{"compound": "BaMnSb2", "space_group": "#139", "method": "PW91", "remark": "not the ground state", "magnetic moment [Bohr magnetons per atom]": 1.03}
{"compound": "VNbO4", "space_group": "#51", "system": "in the ferromagnetic phase", "method": "hybrid DFT (HSE06)", "magnetic moment [Bohr magnetons per atom]": 0.33}
{"compound": "HfGe", "space_group": "#216", "method": "DFT (r2SCAN)", "remark": "without LO-TO splitting", "ω_max(Γ) [cm⁻¹]": 210}
{"compound": "Pb2P2S7", "space_group": "#5", "system": "uniaxially strained by +0.5% along [001]", "method": "DFT (PBEsol)", "remark": "doubtful", "CBM effective mass [mₑ]": 1.15}
{"compound": "SnAl2HfO6", "space_group": "P4/mmm", "method": "LAK", "calculated electronic band gap [eV]": 2.02}
{"compound": "NaLaPI", "space_group": "P4/mmm", "method": "DFT (PBE)", "remark": "without LO-TO splitting", "ω_max(Γ) [cm⁻¹]": 196}
{"compound": "GdCu5", "space_group": "#191", "system": "under biaxial strain of -1% in the (0001) plane", "measured": "unstrained GdCu5 (P6/mmm): volume 14.96 Å³/atom (diffraction)", "method": "MACE-MPA-0 (machine-learned potential)", "cell volume per atom [A^3/atom]": 15.2}
{"compound": "InGaPSb", "space_group": "#25", "system": "under biaxial strain of +2.4% in the (100) plane", "method": "DFT (PBEsol)", "cell parameter a [Å]": 4.120, "unit cell dimension b [Å]": 4.355, "lattice parameter c [Å]": 6.176, "density [g/cm3]": 5.054, "average nearest-neighbor distance [Å]": 2.543, "d_min(Sb–first shell) [Å]": 2.661}
{"compound": "TiSnS2Se2", "system": "sheet", "method": "DFT (PBE)", "E_form [eV atom⁻¹]": -0.73}
{"compound": "VS2", "system": "sheet, on the lattice of NbS2", "method": "BLYP", "ionization potential [eV]": 5.65}
{"compound": "SiGe3C4", "space_group": "P-43m", "system": "+3% biaxial strain in the (111) plane, other dimensions held", "method": "DFT (LDA)", "calculated lowest direct band-gap energy E_dir [eV]": 1.541}
{"compound": "V3Sb2Se3", "space_group": "#189", "method": "DFT (PBEsol)", "electronic DOS in a window of about ±0.2 eV centered on the Fermi energy [states/eV per atom]": 0.771, "spin polarization ratio near the Fermi energy [%]": 52.80, "maximum spin magnetic moment on a single atom [μB]": 1.140}
{"compound": "AlCu", "space_group": "#123", "method": "DFT (PBE)", "electronic DOS in a window of about ±0.2 eV centered on the Fermi energy [states/eV per atom]": 0.343, "Fermi velocity averaged over the Fermi surface [10⁵ m/s]": 9.426}
{"compound": "tetragonal Ru2Si3", "space_group": "P-4c2", "system": "-0.75% biaxial strain in the (001) plane", "measured": "unstrained Ru2Si3 (tetragonal, P-4c2): band gap 0.44 eV (high-temperature phase, above 1200 K, high-temperature resistivity)", "method": "HSE06@PBE", "calculated lowest direct band-gap energy E_dir [eV]": 0.850}
{"compound": "VHfSi2", "space_group": "#47", "method": "DFT (LDA)", "bulk modulus B0 [GPa]": 159}
{"compound": "HfVN2", "space_group": "#187", "system": "in the unit cell of HfTaN2", "method": "DFT (PBE)", "average nearest-neighbor distance [Å]": 2.218, "avg. NN distance at the V site (6 neighbors) [Å]": 2.189}
{"compound": "HfSnO4", "space_group": "#18", "method": "LAK", "CBM effective mass [mₑ]": 0.40}
{"compound": "Ag2CuIn", "space_group": "#156", "method": "PET-MAD-S 1.6 (machine-learned potential)", "cell volume per atom [A^3/atom]": 17.4}
{"compound": "Cu3Au-type MnNi3", "method": "MACE-MPA-0 (machine-learned potential)", "bulk modulus B0 [GPa]": 191}
{"compound": "WMoS2Se2", "space_group": "#6", "system": "+3% (001) biaxial strain, out-of-plane dimension fixed", "method": "r2SCAN+D3(BJ)", "average nearest-neighbor distance [Å]": 2.464, "d_min(Mo–first shell) [Å]": 2.429, "distance from Mo to its farthest first-shell neighbor [Å]": 2.558}
{"compound": "Sr2TiMnO6", "space_group": "#123", "system": "external pressure of 12 GPa", "method": "DFT (PBE)", "remark": "not the ground state", "maximum spin magnetic moment on a single atom [μB]": 2.417}
{"compound": "WC-type hafnium nitride", "system": "external pressure of 5 GPa", "method": "DFT (PBE)", "remark": "doubtful", "Fermi velocity averaged over the Fermi surface [10⁵ m/s]": 3.519}
{"compound": "Si2ZrO6", "space_group": "#71", "method": "mBJ", "calculated electronic band gap [eV]": 3.88}
{"compound": "WFeP8", "space_group": "P-31c", "method": "DFT (PBE)", "magnetic moment [Bohr magnetons per atom]": 0.00}